How well do first-principles methods describe As2O3 (P21/c)?

Volume: calculated: DFT-PBE 18.96 Å³/atom | measured: 16.25 Å³/atom (100 K, diffraction); 16.56 Å³/atom (diffraction); 16.34 Å³/atom (298 K, diffraction)